Calculations on cubic CuTi2S4 with r2SCAN yield a bulk modulus of 99 GPa.
Calculations on Hg2SiTe4 (I-4, no. 82) with r²SCAN+rVV10 yield a bulk modulus of 34 GPa.
With r2SCAN, we obtain for Co3Al2Si (P-3m1) a bulk modulus of 208 GPa.
Calculations on HfFeCo (Imma, no. 74) with r2SCAN yield a bulk modulus of 167 GPa.
With PBEsol, we obtain for BaSrGeO4 (P212121) a bulk modulus of 76 GPa.
With r2SCAN, we obtain for Sr2Zn3O5 (Immm) a bulk modulus of 124 GPa.
With r²SCAN+U, we obtain for RhMoO4 (Cmmm, no. 65) a bulk modulus of 259 GPa.
With PBEsol, we obtain for Ni3B4 (Immm, no. 71) a bulk modulus of 269 GPa.
Calculations on CaLu2ZrSeS5 (P1, no. 1) with r²SCAN+rVV10 yield a bulk modulus of 77 GPa.
With r2SCAN, we obtain for BiMg2TaO6 (R3, no. 146) a bulk modulus of 139 GPa.
With r2SCAN, we obtain for tetragonal boropollucite CsSi2BO6 a bulk modulus of 94 GPa.
With r2SCAN, we obtain for Ca3V2O8 (I4122) a bulk modulus of 85 GPa. In the lab, Ca3V2O8 (trigonal whitlockite-related, R3c) shows a bulk modulus of 69 GPa (296 K, high-pressure synchrotron powder XRD).
Calculations on UV2O8 (Pnma) with r2SCAN yield a bulk modulus of 27 GPa.
With r2SCAN, we obtain for Mg3In28CrN32 (P1, no. 1) a bulk modulus of 135 GPa.
Calculations on ordered ZrSiTe0.5Se0.5 (P4mm, no. 99) with r2SCAN yield a bulk modulus of 52 GPa.
With r2SCAN, we obtain for ZrNiSn (Pnma, no. 62) a bulk modulus of 136 GPa.